Computed values

When tetragonal perovskite BaTiO$_3$ is calculated with r2SCAN+rVV10, the calculated largest gap near E$_F$ is 2.244 eV and the calculated occupied-unoccupied gap is 2.244 eV. Experiment gives it a band gap of 3.1 eV (powder, diffuse reflectance). When a bismuth dopant on a tellurium site (site 1 of 2) in Al$_2$Te$_2$BrI [Cm] (1-in-12 replacement) is calculated with r2SCAN+D3(BJ), the calculated largest gap near E$_F$ is 1.961 eV and the calculated occupied-unoccupied gap is 0.000 eV.